Crystal	Space group	System	Method	Remark	Result	measured
vacancy-ordered double perovskite Cs2SnCl6	Fm-3m	-	DFT (LDA)	-	calculated width of the largest electronic gap close to EF 2.477 eV; calculated E_LUMO − E_HOMO 2.477 eV	optical gap 4.39 eV (powder, UV-vis absorption edge)
D023 ZrAl₃	-	-	DFT-PBE	doubtful: it includes the strain energy of another functional's geometry	formation energy per atom -0.5 eV atom⁻¹	formation enthalpy -206 kJ/mol (at 298 K, by solution calorimetry)
PtNiSi₂	#31	(100) surface, 3.5 Å thick film	DFT-PBE	-	density of electronic states g(E) within roughly 0.2 eV on either side of the Fermi level 0.627 states/eV per atom	-
WMoTe₄	#31	-	PBE+D3(BJ)	-	lattice parameter a 3.477 Å; b lattice parameter 6.290 Å; length of lattice vector c 13.31 Å; ρ_calc 9.012 g/cm³; mean nearest-neighbour (NN) spacing 2.731 Å; mean interlayer spacing ⟨d⟩ 6.657 Å	-
GeSb₂Se₄	-	point defect Bi(Sb) (site 2 of 2) in a sheet, 1 of 8 replaced	DFT-PBEsol	doubtful	vacuum work function 5.6 eV	-
cubic AlAs	-	-	GW (G0W0 from PBE)	-	calculated Eg 1.9 eV	band gap 2.2 eV (zinc blende, 300 K)
RhPd₂	#12	(100) surface, 20.2 Å thick film	DFT-PBE	-	mean nearest-neighbour (NN) spacing 2.709 Å; distance between the top and bottom atomic planes of the slab 18.09 Å; minimum distance between any two atoms 2.662 Å	-
InCu₃O₂	#166	-	MACE-MPA-0 (machine-learned potential)	-	c11 59.45 GPa; c12 50.16 GPa; c13 29.75 GPa; c33 43.29 GPa; c44 -4.95 GPa	-
MoFe₂B₄	#71	point defect v(B)⁰ (5-fold site), 35-atom supercell	DFT-PBEsol	-	mean radial displacement of the defect's first coordination shell (positive outward) -0.047 Å; maximum host-atom displacement 0.081 Å	-
Ta4Mo2SiCN4	Imm2	-	DFT-PBE	-	average bond length from Si to its 5 closest atoms 2.430 Å	-
alpha-Li₃N	-	+1% biaxial strain in the (0001) plane	DFT-PBE	-	lattice parameter a 3.671 Å; length of lattice vector c 3.861 Å	unstrained Li3N (P6/mmm): a = 3.648, c = 3.875 Å (293 K, powder X-ray diffraction)
rock-salt SrTe	#225	(110) surface, 7.1 Å thick film	DFT-PBE	-	mean nearest-neighbour (NN) spacing 3.304 Å; distance between the top and bottom atomic planes of the slab 4.816 Å; minimum distance between any two atoms 3.246 Å	-
B27 TiSi	-	(100) surface, 12.9 Å thick film	DFT-PBEsol	-	surface energy γ 2.6 J m⁻²	-
LiBeAs	#129	(001) surface, 12.1 Å thick film	vdW-DF-C09	-	valence band maximum below the vacuum level 3.1 eV	-
CoAg	#187	(11-20) surface, 6.6 Å thick film	EAM (force field)	-	surface energy γ 1.3 J m⁻²	-
Mg₈S₇Se	#156	point defect v(S)⁰ (site 6 of 7), 48-atom supercell, referenced to the pure elements	PET-OMat-S (machine-learned potential)	-	formation enthalpy 4.3 eV	-
Zr₃CN₂	#164	point defect Ta(Zr) (next to 6 N), 1 of 12 replaced	DFT-PBEsol	-	density of electronic states g(E) within roughly 0.4 eV on either side of the Fermi level 0.299 states/eV per atom	-
MnFe₂Ni₃	#10	(001) surface, 6.1 Å thick film	DFT-PBEsol	-	net spin moment 1.8 Bohr magnetons per atom	-
HfZr₃N₄	#221	-	DFT-r2SCAN	-	atomic volume 12 Å³ per atom	-
beta-tin Si	#141	point defect As(Si), 1 of 32 replaced	DFT-PBE	-	density of electronic states g(E) within roughly 0.4 eV on either side of the Fermi level 0.381 states/eV per atom	-
TiSnSe₄	#10	point defect Bi(Se) (next to 1 Sn and 2 Ti), 1 of 16 replaced	DFT-r2SCAN	-	density of electronic states g(E) within roughly 0.4 eV on either side of the Fermi level 0.253 states/eV per atom	-
Ruddlesden-Popper Rb₂CdCl₄	-	(100) surface, 5.2 Å thick film	DFT-PBEsol	-	surface energy γ 0.1 J m⁻²	-
Mo₄Se₅S₃	#8	freestanding sheet, 2-layer slab	rev-vdW-DF2	doubtful	conduction band minimum below the vacuum level 4.1 eV	-
Ti3AlC	Pm-3m	neutral O interstitial, 40-atom cell	DFT-PBEsol	-	density of electronic states g(E) within roughly 0.4 eV on either side of the Fermi level 0.627 states/eV per atom	-